Relaxed structures from a DFT study of interstitial H in PbZrO3 (Pbam)

They can include metastable forms and reference structures, such as a clean host or a free molecule. Learned potentials proposed many of the starting structures, and made any amorphous part.

A periodic cell (HO48Pb16Zr16, charge +1), relaxed in r2SCAN with forces of up to 0.20 eV/Å left:
81
Lattice="-5.9157 0 8.2202 5.9157 0 8.2202 0 11.8259 0" pbc="T T T"
O 0.205 2.814 1.821
O -0.199 9.008 1.821
O 0 0 2.429
O -0.004 5.909 2.388
H 0.017 5.931 3.36
Pb 1.155 1.438 4.103
O -1.342 1.826 4.111
O 1.64 4.075 4.097
Pb -1.912 4.332 4.14
O -1.633 7.752 4.097
O 1.344 10.001 4.111
Pb -1.154 10.392 4.103
Pb 1.925 7.509 4.162
O 0.002 0 5.781
O -2.972 5.909 5.807
O 2.984 5.91 5.81
O -2.957 0 6.019
O 0.005 5.918 5.977
O 2.963 11.824 6.018
Zr 4.379 1.468 6.144
Zr 1.427 4.448 6.133
Zr -1.424 7.379 6.135
Zr -4.376 10.359 6.144
Zr -1.531 1.453 6.173
Zr 1.533 10.378 6.175
O 0.177 2.835 6.402
O -2.769 3.103 6.385
O 3.144 3.097 6.411
O -3.146 8.724 6.407
O 2.764 8.715 6.377
O -0.176 8.996 6.401
O -1.165 1.128 8.216
O 4.741 1.143 8.213
Pb -4.711 1.491 8.198
Pb 1.221 1.55 8.212
Pb -1.698 4.411 8.154
Pb 4.147 4.355 8.218
O -4.17 4.799 8.226
O 1.768 4.776 8.207
O 4.173 7.029 8.227
O -1.766 7.052 8.208
Pb 1.7 7.416 8.159
Pb -4.145 7.468 8.223
Pb -1.219 10.277 8.217
Pb 4.714 10.337 8.202
O -4.739 10.684 8.213
O 1.168 10.699 8.216
O 0.192 2.82 10.022
O -2.753 3.081 9.986
O 3.148 3.093 10.048
O -3.142 8.739 10.047
O 2.759 8.75 9.988
O -0.186 9.004 10.02
Zr -1.511 1.448 10.274
Zr 4.384 1.458 10.271
Zr -4.358 4.338 10.253
Zr 1.422 4.455 10.264
Zr -1.421 7.372 10.265
Zr 4.359 7.488 10.254
Zr -4.382 10.369 10.271
Zr 1.512 10.379 10.274
O -2.963 0.012 10.408
O -0.001 5.911 10.423
O 2.962 11.818 10.41
O -2.941 5.904 10.636
O 2.94 5.925 10.64
O 0 0 10.652
Pb 1.154 1.478 12.34
O -1.328 1.848 12.321
O 1.613 4.069 12.332
O -1.607 7.756 12.334
O 1.329 9.979 12.321
Pb -1.152 10.35 12.342
Pb -1.757 4.509 12.366
Pb 1.757 7.32 12.375
O 0.002 0 14.016
O 0.007 5.918 14.19
Zr 1.408 4.444 14.403
Zr -1.401 7.381 14.407
O 0.182 2.819 14.616
O -0.183 9.012 14.617

A periodic cell (HO48Pb16Zr16, charge -1), relaxed in r2SCAN:
81
Lattice="-5.9157 0 8.2202 5.9157 0 8.2202 0 11.8259 0" pbc="T T T"
O -0.144 8.935 1.789
O 0.198 2.766 1.904
Zr 1.404 4.431 2.084
Zr -1.43 7.373 2.065
O -0.05 5.86 2.215
O -0.11 11.724 2.363
O -1.458 1.75 4.071
Pb -1.858 4.439 4.099
Pb 1.807 7.353 4.147
O -1.615 7.711 4.133
O 1.281 9.989 4.106
Pb -1.169 10.387 4.11
Pb 1.154 1.613 4.176
O 1.65 4.083 4.166
O 2.936 5.907 5.738
O -2.987 5.902 5.792
O -0.101 11.733 5.82
O -2.995 0.002 6.087
O 2.86 0.053 6.063
Zr -1.558 1.462 6.139
O 0.25 2.674 6.088
Zr -4.399 10.362 6.147
Zr 4.362 1.44 6.179
O -0.025 5.851 6.169
Zr -1.435 7.366 6.178
Zr 1.508 10.363 6.157
O -2.774 3.107 6.337
Zr 1.43 4.422 6.33
O 2.776 8.736 6.317
O -3.143 8.737 6.42
O -0.185 8.956 6.43
O 3.131 3.087 6.531
O 4.78 1.14 8.218
O -1.184 1.324 8.218
Pb -4.702 1.519 8.217
Pb 1.198 1.562 8.218
H 0.556 3.696 8.22
Pb -1.796 4.409 8.216
Pb 4.319 4.415 8.218
O -4.253 4.675 8.217
O 2.155 5.157 8.218
O -1.831 7.03 8.219
O 4.187 7.145 8.219
Pb -4.21 7.489 8.221
Pb 1.741 7.501 8.219
Pb -1.204 10.285 8.22
Pb 4.739 10.261 8.22
O 1.175 10.622 8.218
O -4.749 10.672 8.218
O 3.136 3.092 9.908
O -3.138 8.743 10.014
O -0.182 8.953 10.004
O -2.768 3.113 10.101
Zr 1.429 4.421 10.106
O 2.78 8.741 10.117
O -2.998 0.006 10.349
Zr 4.361 1.439 10.257
Zr -1.558 1.463 10.297
O 0.255 2.67 10.348
O -0.031 5.846 10.269
Zr -1.435 7.368 10.26
Zr -4.399 10.363 10.29
Zr 1.508 10.361 10.28
O 2.854 0.058 10.371
O -2.993 5.907 10.645
O -0.104 11.733 10.619
O 2.931 5.911 10.698
Pb 1.154 1.609 12.26
O 1.65 4.082 12.269
Pb -1.858 4.439 12.33
Pb 1.806 7.351 12.299
O -1.616 7.712 12.304
O 1.281 9.989 12.33
Pb -1.171 10.389 12.332
O -1.458 1.752 12.365
O -0.107 11.725 14.072
O -0.041 5.868 14.219
Zr 1.404 4.43 14.35
Zr -1.429 7.372 14.373
O 0.195 2.768 14.534
O -0.149 8.939 14.646

A periodic cell (HO48Pb16Zr16, charge -3), relaxed in r2SCAN with forces of up to 0.12 eV/Å left:
81
Lattice="-5.9157 0 8.2202 5.9157 0 8.2202 0 11.8259 0" pbc="T T T"
O 0.059 2.939 1.882
O -0.273 9.08 1.914
Zr 1.449 4.427 2.013
Zr -1.404 7.354 2.032
O 0.138 0.102 2.13
O 0.126 6.028 2.198
Pb 1.196 1.639 4.109
O -1.374 1.686 4.108
O 1.594 4.132 4.109
Pb -1.788 4.389 4.104
Pb 1.823 7.321 4.109
O -1.605 7.784 4.109
O 1.226 10.059 4.109
Pb -1.175 10.179 4.124
O -2.835 5.833 5.749
O 3.044 5.834 5.812
O 0.126 6.029 6.025
O 3.161 11.629 5.967
O 0.138 0.103 6.07
Zr -4.382 10.341 6.147
Zr -1.548 1.405 6.168
Zr 1.449 4.424 6.206
Zr -1.405 7.351 6.187
Zr 1.554 10.372 6.156
O -2.71 11.555 6.246
O 0.055 2.939 6.337
O -3.222 8.612 6.3
O 2.709 8.635 6.27
O -0.282 9.086 6.294
O -2.889 2.97 6.437
O 3.059 3.027 6.488
Pb -4.798 1.472 8.12
O 4.652 1.318 8.164
Pb 4.223 4.087 8.161
O -4.169 4.838 8.206
O 1.745 4.836 8.233
O -1.767 7.177 8.222
O 4.15 7.172 8.217
Pb -4.167 7.476 8.245
Pb 1.755 7.463 8.194
O -4.606 10.415 8.244
Pb -1.22 10.433 8.169
O 1.291 10.427 8.193
O -1.26 1.296 8.273
Pb 1.118 1.468 8.329
Pb -1.697 4.097 8.28
Pb 4.704 10.434 8.277
O -2.855 3.025 9.945
O 0.044 3.021 10
O 3.028 2.972 10.006
O 2.698 8.616 10.13
O -3.206 8.633 10.174
O -0.237 9.081 10.153
O 3.203 11.558 10.18
O 0.292 0.214 10.26
Zr 4.365 1.402 10.271
Zr 1.458 4.477 10.263
Zr -1.386 7.389 10.273
Zr 1.534 10.341 10.29
Zr -4.361 10.37 10.284
O 0.141 6.039 10.398
O -2.754 11.629 10.473
Zr -1.448 1.46 10.567
O -2.868 5.831 10.628
O 3.076 5.837 10.688
H -0.875 0.376 12.332
Pb 1.185 1.53 12.33
O -2.356 2.092 12.327
O 1.672 4.076 12.329
Pb -1.783 4.501 12.329
Pb 1.824 7.439 12.332
O -1.585 7.561 12.329
O 1.416 10.114 12.329
Pb -1.522 10.27 12.335
Zr -1.447 1.463 14.089
O 0.143 6.041 14.258
O 0.283 0.207 14.41
Zr 1.459 4.478 14.397
Zr -1.387 7.386 14.386
O -0.236 9.078 14.508
O 0.045 3.024 14.658

A periodic cell (HO48Pb16Zr16, charge -2, atomic moments summing to 0.6 μB), relaxed in r2SCAN with forces of up to 0.15 eV/Å left:
81
Lattice="-5.9157 0 8.2202 5.9157 0 8.2202 0 11.8259 0" pbc="T T T"
O -0.144 8.921 1.738
O 0.182 2.776 1.906
Zr 1.409 4.415 2.058
O -0.045 5.858 2.126
Zr -1.426 7.342 2.072
O -0.084 11.768 2.39
O 1.558 4.158 4.127
Pb 1.806 7.325 4.084
O -1.662 7.721 4.104
O 1.324 9.993 4.093
Pb 1.08 1.482 4.21
O -1.335 1.795 4.176
Pb -1.797 4.217 4.162
Pb -1.184 10.399 4.218
O -0.041 11.783 5.744
O -3.067 6.007 5.868
O 2.846 6.012 5.865
O 2.845 0.077 5.997
O -2.975 0.009 6.126
Zr 4.371 1.444 6.122
O -2.698 3.22 6.121
O -0.064 5.843 6.05
Zr 1.432 4.449 6.168
Zr -1.435 7.328 6.157
Zr 1.53 10.331 6.153
Zr -4.393 10.361 6.157
O 3.195 3.157 6.26
O -0.18 8.988 6.308
Zr -1.537 1.48 6.413
O 0.271 2.743 6.395
O -3.135 8.773 6.396
O 2.842 8.795 6.441
O -0.739 0.723 8.218
O 4.474 1.296 8.219
Pb -4.771 1.438 8.218
Pb 1.431 1.417 8.216
H -2.616 1.871 8.217
Pb -1.715 4.202 8.215
Pb 4.203 4.322 8.217
O -4.16 4.466 8.218
O 1.825 4.704 8.218
O 4.127 7.016 8.219
O -1.704 7.285 8.219
Pb 1.813 7.43 8.221
Pb -4.132 7.478 8.221
Pb -1.237 10.148 8.218
Pb 4.706 10.192 8.219
O -4.735 10.646 8.219
O 1.246 10.582 8.218
Zr -1.537 1.482 10.022
O 0.272 2.74 10.041
O -3.134 8.772 10.046
O 2.843 8.797 9.994
O -0.178 8.987 10.13
O 3.195 3.158 10.179
O -2.976 0.01 10.312
Zr 4.37 1.445 10.314
O -2.696 3.222 10.316
Zr 1.432 4.447 10.268
Zr -1.434 7.327 10.281
Zr 1.53 10.331 10.283
Zr -4.393 10.362 10.279
O 2.845 0.078 10.44
O -0.066 5.84 10.383
O -3.068 6.008 10.569
O 2.842 6.016 10.572
O -0.041 11.784 10.694
Pb 1.08 1.482 12.226
Pb -1.184 10.4 12.217
O -1.334 1.795 12.261
Pb -1.797 4.219 12.275
O 1.555 4.16 12.309
O -1.659 7.721 12.334
O 1.327 9.993 12.343
Pb 1.805 7.324 12.354
O -0.085 11.766 14.049
O -0.046 5.857 14.313
Zr 1.408 4.415 14.379
Zr -1.426 7.342 14.366
O 0.182 2.775 14.533
O -0.143 8.921 14.7

A periodic cell (HO48Pb16Zr16, atomic moments summing to 0.5 μB), relaxed in r2SCAN with forces of up to 0.11 eV/Å left:
81
Lattice="-5.9157 0 8.2202 5.9157 0 8.2202 0 11.8259 0" pbc="T T T"
O 0.211 2.814 1.813
O -0.211 9.021 1.805
O 0.006 5.921 2.341
O 0.004 0.006 2.393
H 0.003 5.909 3.335
Pb 1.149 1.476 4.099
O -1.295 1.811 4.108
O 1.577 4.091 4.103
Pb -1.878 4.33 4.149
Pb 1.877 7.507 4.134
O -1.564 7.731 4.1
O 1.292 10.018 4.102
Pb -1.147 10.356 4.095
O -2.974 5.914 5.793
O 2.971 5.916 5.799
O -0.002 11.821 5.806
O -2.966 0.008 6.01
O 2.967 11.823 6.014
Zr 4.38 1.473 6.147
Zr 1.438 4.45 6.141
Zr -1.432 7.374 6.135
Zr -4.376 10.355 6.142
Zr -1.526 1.45 6.173
O -0.011 5.896 6.212
Zr 1.531 10.38 6.166
O -2.749 3.111 6.343
O 2.762 8.725 6.34
O 0.189 2.829 6.416
O 3.161 3.107 6.369
O -3.149 8.725 6.364
O -0.177 8.988 6.414
Pb -1.66 4.431 8.146
Pb 1.673 7.399 8.138
O -1.175 1.132 8.215
O 4.731 1.155 8.209
Pb -4.707 1.506 8.211
Pb 1.217 1.554 8.212
Pb 4.177 4.383 8.239
O -4.127 4.785 8.223
O 1.82 4.766 8.214
O 4.126 7.04 8.221
O -1.817 7.065 8.215
Pb -4.179 7.456 8.235
Pb -1.217 10.272 8.2
Pb 4.712 10.319 8.201
O -4.726 10.678 8.206
O 1.179 10.692 8.211
O 0.191 2.824 10
O -2.759 3.071 10.026
O 2.755 8.751 10.023
O -0.2 9.014 10.005
O 3.151 3.094 10.074
O -3.16 8.725 10.087
Zr -1.509 1.45 10.273
Zr 4.382 1.46 10.269
Zr -4.353 4.354 10.254
Zr 1.425 4.454 10.267
O 0.005 5.918 10.332
Zr -1.425 7.373 10.264
Zr 4.359 7.474 10.252
Zr -4.384 10.372 10.263
Zr 1.512 10.377 10.266
O -2.959 0.007 10.409
O 2.964 11.819 10.409
O 0.006 0.007 10.644
O -2.932 5.897 10.646
O 2.944 5.922 10.64
O -1.3 1.854 12.32
O 1.519 4.115 12.33
O -1.503 7.708 12.334
O 1.302 9.971 12.316
Pb -1.147 10.332 12.335
Pb 1.151 1.493 12.354
Pb -1.74 4.496 12.374
Pb 1.74 7.337 12.363
O -0.001 11.821 14.005
O -0.003 5.905 14.301
Zr 1.419 4.444 14.405
Zr -1.415 7.383 14.402
O 0.205 2.802 14.618
O -0.19 9.015 14.625

A periodic cell (HO48Pb16Zr16, charge +1), relaxed in r2SCAN with forces of up to 0.39 eV/Å left:
81
Lattice="-5.9157 0 8.2202 5.9157 0 8.2202 0 11.8259 0" pbc="T T T"
O -0.174 9.005 1.823
O 0.224 2.781 1.902
Zr 1.379 4.488 2.048
Zr -1.453 7.43 2.037
O -0.139 5.837 2.213
O -0.016 11.817 2.394
Pb -1.785 4.488 3.839
Pb 1.178 1.552 3.966
O -1.311 1.813 4.104
O 1.6 4.135 4.109
O -1.659 7.763 4.103
O 1.312 9.97 4.108
Pb -1.135 10.299 4.091
Pb 1.759 7.435 4.293
O -2.972 5.918 5.809
O 2.961 5.897 5.833
O 0.025 11.822 5.793
O -2.996 0.064 6.026
O 0.048 5.99 6.026
O 3.021 11.785 6.026
Zr -1.447 1.364 6.142
Zr 4.384 1.483 6.167
Zr 1.377 4.451 6.173
Zr -1.441 7.365 6.168
Zr -4.392 10.385 6.166
Zr 1.543 10.387 6.174
O -2.713 3.132 6.329
O 3.142 3.106 6.34
H -1.983 3.762 6.303
O 2.686 8.673 6.333
O -0.219 9.027 6.35
O 0.131 2.857 6.423
O -3.184 8.732 6.377
O -1.168 1.097 8.22
O 4.76 1.206 8.218
Pb -4.692 1.582 8.235
Pb 1.183 1.572 8.227
Pb 4.135 4.437 8.172
O -4.218 4.695 8.216
O 1.784 4.75 8.22
O -1.782 7.134 8.217
O 4.115 7.065 8.217
Pb -4.156 7.491 8.228
Pb -1.205 10.263 8.225
Pb 4.718 10.353 8.245
O -4.738 10.701 8.222
O 1.174 10.679 8.209
Pb 1.698 7.45 8.266
Pb -1.702 4.605 8.638
O 0.153 2.857 9.994
O -3.125 8.772 10.007
O 2.788 8.776 10.029
O -0.148 8.987 10.019
O -2.801 3.071 10.126
O 3.192 3.169 10.11
Zr -1.528 1.46 10.271
Zr 4.367 1.463 10.283
Zr 1.399 4.475 10.29
O -0.089 5.877 10.289
Zr -1.455 7.463 10.321
Zr -4.377 10.38 10.28
Zr 1.525 10.389 10.286
O 2.942 0.03 10.369
O -2.982 0.03 10.459
O -2.918 5.85 10.461
O 2.896 5.971 10.62
O -0.015 11.822 10.655
O -1.31 1.84 12.331
O 1.568 4.121 12.316
O -1.675 7.724 12.336
O 1.346 10 12.333
Pb 1.155 1.531 12.397
Pb -1.865 4.422 12.407
Pb 1.807 7.44 12.366
Pb -1.168 10.441 12.373
O -0.01 0.002 13.997
O -0.031 5.938 14.245
Zr 1.393 4.529 14.378
Zr -1.445 7.408 14.399
O 0.264 2.79 14.546
O -0.218 9.038 14.616

A periodic cell (HO48Pb16Zr16, charge +1), relaxed in r2SCAN with forces of up to 0.48 eV/Å left:
81
Lattice="-5.9157 0 8.2202 5.9157 0 8.2202 0 11.8259 0" pbc="T T T"
O -0.117 8.915 1.66
O 0.22 2.774 1.871
Zr 1.403 4.463 2.042
O -0.048 5.88 2.134
Zr 1.481 10.348 2.099
O -0.074 11.784 2.395
Pb 1.15 1.558 4.091
O -1.361 1.709 4.111
O 1.613 4.104 4.11
Pb -1.793 4.513 4.097
Pb 1.867 7.328 4.129
O -1.229 7.861 4.111
H -0.468 8.456 4.105
O 1.225 9.891 4.111
Pb -1.429 10.783 4.114
O -2.937 5.99 5.661
O 2.987 5.886 5.804
O -0.062 11.791 5.828
O -2.979 0.045 5.987
O 2.923 11.82 5.983
O -0.015 5.908 6.088
Zr 1.482 10.354 6.125
Zr -1.541 1.529 6.198
Zr 4.348 1.453 6.15
Zr 1.408 4.457 6.176
Zr -4.383 10.361 6.173
Zr -1.458 7.38 6.271
O 0.197 2.797 6.367
O 3.115 3.077 6.395
O -2.761 3.152 6.405
O 2.769 8.725 6.389
O -3.096 8.776 6.434
O -0.129 8.925 6.567
Pb 4.168 4.376 8.145
O -1.195 1.188 8.232
O 4.724 1.184 8.211
Pb -4.712 1.49 8.2
Pb 1.203 1.501 8.233
O -4.129 4.789 8.207
O 1.789 4.787 8.236
O 4.148 6.997 8.187
Pb 1.657 7.503 8.15
Pb -1.207 10.309 8.232
Pb 4.702 10.307 8.223
O -4.726 10.732 8.222
O 1.194 10.736 8.219
Pb -1.747 4.376 8.287
O -1.772 6.997 8.252
Pb -4.244 7.495 8.298
O 3.176 3.17 10.048
O -3.124 8.752 10.037
O 2.837 8.795 9.989
O -0.144 8.98 9.997
O 0.188 2.842 10.073
O -2.776 3.105 10.063
Zr 4.371 1.526 10.241
Zr 4.452 7.383 10.171
Zr -1.571 1.449 10.289
Zr 1.427 4.442 10.278
Zr -1.429 7.397 10.281
Zr 1.531 10.358 10.272
O -3.027 0.029 10.455
O 2.921 0.059 10.46
O 0.041 5.957 10.512
O -2.952 5.906 10.634
O -0.04 11.818 10.631
O 2.964 5.999 10.781
Pb 1.147 1.481 12.317
O -1.356 1.829 12.33
O 1.656 4.085 12.33
Pb -1.801 4.404 12.308
O -1.615 7.752 12.331
O 1.315 10.026 12.331
Pb 1.537 7.256 12.355
Pb -1.163 10.404 12.354
O -0.024 0.002 14.028
O 0.073 5.986 14.146
Zr 1.429 4.435 14.382
Zr -1.427 7.391 14.384
O 0.169 2.857 14.595
O -0.17 9.002 14.643

A periodic cell (HO48Pb16Zr16, charge -1), relaxed in r2SCAN with forces of up to 0.18 eV/Å left:
81
Lattice="-5.9157 0 8.2202 5.9157 0 8.2202 0 11.8259 0" pbc="T T T"
O 0.211 2.78 1.685
O -0.139 8.957 1.841
Zr 1.441 4.44 2.039
Zr -1.414 7.334 2.06
O -0.042 5.847 2.162
O -0.015 11.772 2.461
O -1.26 1.813 4.07
O 1.479 4.143 4.076
Pb -1.733 4.257 4.072
Pb 1.821 7.319 4.075
O -1.631 7.72 4.119
O 1.351 9.963 4.134
Pb -1.146 10.389 4.062
Pb 1.169 1.483 4.18
O -0.045 11.762 5.808
O -3.07 6.012 5.866
O 2.829 6.042 5.886
O -2.984 0.039 5.988
O 2.909 0.077 6.046
O 3.26 3.25 6.043
Zr 1.447 4.432 6.14
O -0.072 5.818 6.128
Zr -1.52 1.458 6.161
Zr -1.408 7.349 6.151
Zr -4.341 10.352 6.159
Zr 1.559 10.354 6.17
Zr 4.433 1.454 6.261
O 0.27 2.728 6.301
O -2.696 3.156 6.258
O -3.033 8.804 6.453
O 2.874 8.83 6.469
O -0.095 8.912 6.479
O -1.31 1.256 8.227
Pb -4.498 1.481 8.227
Pb 1.303 1.503 8.214
O 3.729 1.889 8.212
Pb 4.189 4.22 8.195
Pb -1.691 4.419 8.207
O 1.776 4.486 8.227
O -4.04 4.728 8.227
O -1.765 7.005 8.229
O 4.188 7.154 8.229
Pb -4.112 7.455 8.21
Pb 1.802 7.47 8.184
Pb 4.782 10.137 8.208
Pb -1.18 10.217 8.213
O -4.626 10.586 8.234
O 1.214 10.676 8.229
H 5.492 0.667 8.303
O -3.066 8.765 10.028
O 2.83 8.783 10.018
O -0.133 8.947 10
Zr 4.444 1.448 10.16
O 0.268 2.731 10.173
O -2.706 3.139 10.208
Zr -1.521 1.454 10.277
Zr 1.459 4.43 10.296
Zr -1.4 7.344 10.292
Zr -4.341 10.341 10.299
Zr 1.562 10.346 10.276
O 2.956 0.034 10.404
O 3.236 3.199 10.414
O -0.029 5.847 10.351
O -2.965 0.017 10.479
O -3.036 5.984 10.602
O 2.876 5.988 10.62
O -0.026 11.781 10.654
Pb 1.186 1.513 12.227
Pb -1.725 4.261 12.344
Pb 1.822 7.317 12.332
O -1.632 7.717 12.337
O 1.34 9.987 12.331
O -1.254 1.819 12.385
O 1.475 4.12 12.38
Pb -1.127 10.383 12.357
O -0.059 11.751 14.073
O -0.08 5.809 14.296
Zr 1.439 4.436 14.409
Zr -1.411 7.331 14.384
O -0.103 8.924 14.633
O 0.209 2.773 14.795

A periodic cell (HO48Pb16Zr16, charge -1), relaxed in r2SCAN with forces of up to 0.14 eV/Å left:
81
Lattice="-5.9157 0 8.2202 5.9157 0 8.2202 0 11.8259 0" pbc="T T T"
O 0.118 2.902 1.753
Zr 1.419 4.455 2.04
Zr -1.411 7.389 2.028
O -0.179 9.023 2.037
O 0.038 5.952 2.2
O 0.135 0.107 2.29
Pb 1.224 1.493 4.088
O -1.462 1.753 4.097
O 1.634 4.096 4.096
Pb -1.811 4.457 4.073
Pb 1.814 7.472 4.112
O -1.686 7.769 4.098
Pb -1.087 10.201 4.082
O 1.472 10.171 4.097
O -2.893 5.864 5.76
O 3.024 5.871 5.768
O 0.16 0.131 5.913
O 0.071 5.984 5.997
Zr 1.423 4.455 6.148
Zr -4.375 10.334 6.144
Zr -1.517 1.443 6.152
Zr -1.406 7.388 6.163
O -0.192 9.039 6.168
Zr 1.548 10.38 6.194
O -2.848 11.714 6.154
O 3.188 11.595 6.35
O 0.096 2.927 6.446
O 3.103 3.021 6.384
O -3.194 8.667 6.372
O 2.718 8.657 6.363
O -2.829 3.017 6.452
Pb 4.572 10.473 8.139
O 4.75 1.124 8.161
Pb -4.735 1.517 8.208
Pb 1.18 1.52 8.184
Pb -1.716 4.269 8.242
Pb 4.196 4.268 8.162
O -4.13 4.809 8.215
O 1.786 4.81 8.199
O -1.758 7.091 8.205
O 4.159 7.095 8.206
Pb -4.156 7.421 8.219
Pb 1.759 7.426 8.197
O -4.786 10.588 8.173
O 1.137 10.595 8.237
O -1.161 1.125 8.253
Pb -1.342 10.479 8.276
O 0.116 2.908 9.928
O -2.789 3.044 10.048
O 3.11 3.04 9.979
O -3.181 8.674 10.04
O 2.738 8.684 10.036
O -0.239 9.076 10.145
O -2.758 11.626 10.054
Zr -4.364 10.379 10.216
Zr 4.398 1.438 10.255
Zr 1.433 4.442 10.251
Zr -1.406 7.41 10.251
Zr 1.537 10.332 10.269
O 3.051 11.73 10.266
Zr -1.486 1.463 10.422
O 0.035 5.945 10.427
O -2.911 5.886 10.649
O 0.106 0.095 10.696
O 3.004 5.88 10.655
O -2.313 1.162 12.319
Pb 1.407 1.416 12.312
H -0.433 2.231 12.319
O 1.667 4.052 12.315
Pb -1.823 4.582 12.293
Pb 1.817 7.388 12.329
O -1.658 7.722 12.317
O 1.426 10.007 12.317
Pb -1.195 10.346 12.336
O 0.115 0.104 13.94
Zr -1.489 1.467 14.211
O 0.068 5.972 14.216
Zr 1.44 4.439 14.376
Zr -1.402 7.399 14.38
O -0.259 9.092 14.478
O 0.102 2.919 14.703

A periodic cell (HO48Pb16Zr16, charge -3), relaxed in r2SCAN:
81
Lattice="-5.9157 0 8.2202 5.9157 0 8.2202 0 11.8259 0" pbc="T T T"
O 0.087 2.935 1.761
O -0.119 8.986 1.805
Zr 1.443 4.447 2.024
Zr -1.4 7.383 2.038
O 0.062 5.975 2.154
O -0.034 11.719 2.484
Pb 1.777 7.371 4.001
O -1.254 1.803 4.093
O 1.45 4.114 4.073
Pb -1.783 4.25 4.071
O -1.659 7.711 4.09
O 1.554 10.043 4.125
Pb -1.277 10.506 4.113
Pb 1.186 1.538 4.279
O -3.062 6.031 5.839
O -2.897 11.787 5.842
O -0.055 11.768 5.815
O 2.833 6.039 5.888
O 3.165 3.212 6.047
O 2.905 0.065 6.1
Zr 1.424 4.468 6.125
O -0.107 5.823 6.096
Zr -1.416 7.389 6.133
Zr -4.363 10.365 6.112
Zr -1.579 1.485 6.173
O -2.707 3.205 6.176
Zr 1.536 10.349 6.176
Zr 4.399 1.449 6.267
O 0.196 2.765 6.364
O -3.047 8.81 6.431
O -0.051 8.89 6.365
O 2.877 8.846 6.535
O -1.289 1.151 8.227
Pb -4.759 1.367 8.223
O 3.751 1.852 8.224
Pb 4.153 4.209 8.15
Pb -1.678 4.454 8.213
O 1.728 4.495 8.216
O -4.042 4.81 8.219
O -1.766 7.03 8.228
O 4.171 7.087 8.223
Pb -4.197 7.476 8.152
Pb 1.829 7.485 8.194
Pb 4.823 10.335 8.246
O -4.551 10.637 8.231
O 1.178 10.662 8.241
Pb 1.222 1.55 8.274
Pb -1.254 10.319 8.267
O 2.824 8.794 9.967
O -3.233 8.601 10.064
O -0.223 9.033 10.111
Zr 4.466 1.46 10.157
O 0.136 2.797 10.162
O -2.618 3.312 10.192
H -3.776 1.187 10.299
Zr -1.733 1.398 10.254
Zr 1.418 4.428 10.288
O -0.058 5.881 10.343
Zr -1.45 7.359 10.279
Zr -4.319 10.376 10.319
Zr 1.563 10.377 10.27
O -2.425 11.209 10.329
O 3.129 3.145 10.421
O 3.021 11.808 10.466
O 0.091 0.07 10.628
O 2.876 5.992 10.556
O -2.983 5.948 10.729
Pb 1.079 1.5 12.177
Pb -1.183 10.324 12.222
O -1.422 1.702 12.321
Pb -1.733 4.265 12.288
Pb 1.818 7.264 12.318
O -1.652 7.78 12.347
O 1.397 9.988 12.312
O 1.467 4.265 12.363
O 0.039 0.035 14.085
O -0.03 5.929 14.311
Zr 1.408 4.455 14.409
Zr -1.426 7.393 14.391
O 0.044 2.944 14.654
O -0.092 8.972 14.67

A periodic cell (HO48Pb16Zr16, charge -3), relaxed in r2SCAN:
81
Lattice="-5.9157 0 8.2202 5.9157 0 8.2202 0 11.8259 0" pbc="T T T"
O 0.096 2.936 1.693
O -0.094 8.986 1.785
Zr -1.378 7.393 2.022
O 0.066 5.97 2.09
O -0.059 11.699 2.455
Pb 1.808 7.389 3.989
O -1.202 1.821 4.072
O 1.288 4.129 4.064
Pb -1.686 4.242 4.059
O -1.631 7.693 4.075
O 1.504 10.044 4.104
Pb -1.201 10.463 4.109
Pb 1.187 1.584 4.32
O -3.044 6.017 5.801
O 2.866 6.004 5.847
O -2.865 11.773 5.818
O -0.024 11.788 5.805
O 3.136 3.164 5.95
O 2.954 0.03 6.072
O -2.68 3.212 6.113
Zr 1.453 4.478 6.111
O -0.105 5.812 6.145
Zr -1.414 7.377 6.126
Zr -4.332 10.358 6.099
Zr 4.421 1.448 6.247
Zr -1.573 1.479 6.166
Zr 1.559 10.349 6.162
O 0.224 2.739 6.343
O -3.04 8.793 6.421
O -0.071 8.907 6.354
O 2.864 8.812 6.478
O -1.296 1.154 8.219
Pb -4.732 1.381 8.167
O 3.763 1.873 8.197
Pb 4.194 4.207 8.165
Pb -1.657 4.473 8.224
O 1.751 4.453 8.196
O -4.014 4.793 8.206
O -1.777 7.013 8.218
O 4.175 7.093 8.203
Pb -4.201 7.488 8.181
Pb 1.839 7.494 8.209
Pb -1.213 10.287 8.25
O -4.516 10.633 8.216
O 1.2 10.639 8.218
Pb 1.236 1.567 8.272
Pb 4.855 10.357 8.258
O 2.854 8.804 9.949
H -3.797 1.024 10.107
Zr 4.489 1.454 10.136
O 0.14 2.793 10.129
O -3.211 8.62 10.057
O -0.185 9.003 10.071
Zr -1.703 1.371 10.25
Zr -4.455 4.441 10.242
O -2.654 3.249 10.258
Zr 1.444 4.425 10.277
O -0.059 5.863 10.288
Zr -1.438 7.359 10.268
Zr -4.282 10.441 10.305
Zr 1.585 10.383 10.257
O 3.018 0.005 10.424
O 3.153 3.152 10.42
O -2.365 11.192 10.398
O 2.872 6.005 10.52
O 0.123 0.072 10.599
O -2.974 5.932 10.717
Pb 1.114 1.49 12.163
O -1.355 1.695 12.306
Pb -1.637 4.232 12.292
O 1.399 4.269 12.34
Pb 1.829 7.251 12.302
O -1.637 7.774 12.33
O 1.412 9.983 12.294
Pb -1.146 10.312 12.266
O 0.075 0.04 14.059
O 0.001 5.94 14.307
Zr 1.438 4.452 14.39
Zr -1.405 7.387 14.386
O 0.02 2.979 14.626
O -0.084 8.98 14.65
